First-principles data

| crystal | space group | system | functional | remark | result | experiment |
|---|---|---|---|---|---|---|
| Be2Zn3Se2Te3 | Cm | neutral Te antisite on the Se site (Te_Se) (next to 4 Be), 30-atom supercell, referenced to the pure elements | WC | doubtful: it includes the strain energy of another functional's geometry | defect formation enthalpy ΔHf 0.34 eV | - |
| Li2ClF | P4/mmm | (110) surface, 7.2 Å film | PBE | doubtful: the cells may differ in a second way, such as a distortion that only some of them made, so their differences needn't come from the stated change | γ_surf -0.09 J/m² | - |
| BiSbSeTe2 | P2/m | 2D slab, number of layers: 2 | rev-vdW-DF2 | - | valence band maximum below the vacuum level 5.16 eV | - |
| hexagonal Y2O3 | P-3m1 | (11-20)-oriented surface, 7.3 Å thick film | PBEsol | - | average nearest-neighbor distance 2.157 Å; distance between the top and bottom atomic planes of the slab 5.696 Å; shortest interatomic contact 2.084 Å | - |
| ordered PtTe0.25S0.75Se | - | 2D slab | PET-MAD-S 1.6 (machine-learned potential) | - | ΔHf -0.43 eV/atom | - |
| MnPdGe | P-62m | - | PBEsol | - | atomic volume 14.2 Å3/atom | volume = 15.17 Å³/atom (diffraction) |
| B3 CaS | - | As-for-S substitution (As_S), substituted fraction x = 1/16 | PBE | - | ΔE_sub 3.50 eV | - |
| ordered In0.5Ga0.25Al0.25P | Cm | neutral P vacancy defect (Vac_P) (site 7 of 8), 32-atom supercell, referenced to the pure elements | r2SCAN+rVV10 | doubtful: it includes the strain energy of another functional's geometry | defect formation enthalpy ΔHf 2.70 eV | - |
| wurtzite CdO | - | neutral Cd vacancy defect (Vac_Cd), biaxial ε∥ = -1% on (0001), 36 atoms/cell | PBEsol | - | average displacement of first-nearest-neighbor atoms away from the defect site 0.327 Å; largest displacement magnitude among host-lattice atoms 0.925 Å | - |
| Ga2SeS | - | sheet | HSE06 | doubtful | valence band maximum below the vacuum level 6.67 eV | - |
| Rh2P | Fm-3m | (111) surface, 12.7 Å film | PBEsol | - | average nearest-neighbor distance 2.363 Å; distance between the top and bottom atomic planes of the slab 10.95 Å; shortest interatomic contact 2.352 Å | - |
| ferroelectric LiTaO3 | R3c | - | MACE-MPA-0 (machine-learned potential) | - | G_VRH 83.36 GPa; E_Hill 202.3 GPa; elastic stiffness c11 217.6 GPa; elastic stiffness c12 48.07 GPa; elastic stiffness c13 73.44 GPa; elastic stiffness c33 239.8 GPa | shear modulus = 92.02 GPa (trigonal, 298 K, Hill average of measured adiabatic single-crystal elastic constants), Young's modulus = 200 GPa (approximate value), C11 = 230 GPa, C12 = 47 GPa (single crystal, 298 K, constant field), C13 = 83.58 GPa (296 K, ultrasonic velocities), C33 = 271 GPa (single crystal) |
| chalcopyrite CuGaSe2 | - | with +0.75% equibiaxial strain applied parallel to (001) | optB88-vdW | - | calculated widest gap in the density of states around EF 0.374 eV; calculated occupied-unoccupied gap 0.374 eV | unstrained CuGaSe2 (I-42d): band gap = 1.63 eV |
| GaTe | - | neutral Te vacancy in a sheet, 36-atom cell, Te-rich | PBE | - | defect formation enthalpy ΔHf 2.47 eV | - |
| GaAlAsSb | P3m1 | (11-20) surface, 8.3 Å film | PBE | - | CBM depth below vacuum 3.98 eV | - |
| Bi4Se3SI4 | Pm | - | LDA | - | bulk modulus 25 GPa | - |
| TaWGe2Si2 | C2/m | (100)-oriented surface, 4.1 Å thick film | MACE-MPA-0 (machine-learned potential) | - | γ_surf 1.48 J/m² | - |
| Ti2PtNiGe2 | R3m | - | MACE-MPA-0 (machine-learned potential) | - | elastic stiffness c44 54.03 GPa; Poisson's ratio νH in the Hill approximation 0.332; longitudinal wave velocity of the polycrystalline aggregate 5.224 km s⁻¹; transverse acoustic velocity vT in polycrystalline form 2.621 km s⁻¹; Debye characteristic temperature from elastic data 342.4 K | - |
| LiCuAl10O16 | P2/m | Zn-for-Al substitution (Zn_Al) (site 4 of 5), substituted fraction x = 1/10 | SevenNet-0 (machine-learned potential) | - | ΔE_sub 3.18 eV | - |
| ordered Cd0.8Zn0.2Se0.6S0.4 | Cm | - | Stillinger-Weber (force field) | - | atomic volume 25.4 Å3/atom | - |
| Hf2TiC3 | P-3m1 | (10-10)-oriented surface, 11.1 Å thick film | LDA | - | calculated band-gap energy 0.00 eV | - |
| MoP2 | Cmc21 | - | PBE | - | density of states N(E) averaged over approximately EF ± 0.4 eV 0.179 states/eV per atom | - |
| Cs2SnBrCl2I3 | Cm | - | LDA | doubtful: it includes the strain energy of another functional's geometry | formation energy referenced to the Fmm2 phases of Cs2SnCl3I3 and Cs2SnBr3I3 0.046 meV atom⁻¹ | - |
| Ge2Si9C | P3m1 | neutral Si-on-Ge antisite (site 2 of 2), 48-atom cell | LDA | - | calculated occupied-unoccupied gap 0.000 eV | - |